DFT results

Within DFT-HSE06, InCd2KSe4 [I-42m, tetragonal] (remark: doubtful: it relaxed to a cell whose proportions differ from the given one's by over 8%) is found to have an average volume per atom of 31.7 Å^3/atom. Within DFT-PBEsol, K6Au4BrCl [I4/mmm] is found to have an average volume per atom of 28.9 Å^3/atom. As measured, Mg2SiO4 (Pnma) at ambient pressure has a volume of 10.34 Å³/atom (diffraction). Mg2SiO4 [I-42d, tetragonal] (under 6 GPa) was studied in r2SCAN+D3(BJ)-ATM, where its average volume per atom equals 10.2 Å^3/atom. Ga3InNP2As [Pmm2, orthorhombic] was studied in DFT-PBEsol, where its average volume per atom equals 19.4 Å^3/atom.